Computed values

According to GFN1-xTB (tight binding), hcp Cu in P6₃/mmc has a volume of 14.0 Å³ per atom. Experimentally, Cu (Fm-3m) has a volume of 11.49 Å³/atom (180 K, diffraction).

According to rSCAN, CuAu-ordered GaAlAs2 in P-4m2 has a volume of 22.8 Å³ per atom.

At the MACE-MPA-0 (machine-learned potential) level, Hf₂Si₃C₅ in R3m shows a volume of 13.2 Å³ per atom.

According to EAM (force field), MgAg2 in Cmcm (at 12 GPa) has a volume of 16.7 Å³ per atom.

At the DFT-r2SCAN level, Nb₂SiN in P4/mmm shows a volume of 13.9 Å³ per atom.

At the rev-vdW-DF2 level, GaB₃N₂P₂ in P-6m2 shows a volume of 13.9 Å³ per atom.

At the DFT-PBE level, YTaO₄ in P-4m2 shows a volume of 11.7 Å³ per atom. Experiment gives YTaO4 (P2/c) a volume of 12.21 Å³/atom (diffraction).

At the DFT-PBEsol level, W₃NbSi₈ in C2/m shows a volume of 13.7 Å³ per atom.

According to PET-OMat-S (machine-learned potential), W₂MoO₉ in Cmmm (-1% [100] uniaxial strain) has a volume of 15.4 Å³ per atom.

At the SevenNet-l3i5 (machine-learned potential) level, Gd₂O₃ in P6/mmm shows a volume of 19.7 Å³ per atom. As measured, Gd2O3 (Ia-3) has a volume of 15.70 Å³/atom (diffraction).

According to PBE+U, FeCo₂O₄ in Imma has a volume of 10.3 Å³ per atom.

According to DFT-PBEsol, ScIn₃N₄ in Pm-3m has a volume of 12.2 Å³ per atom.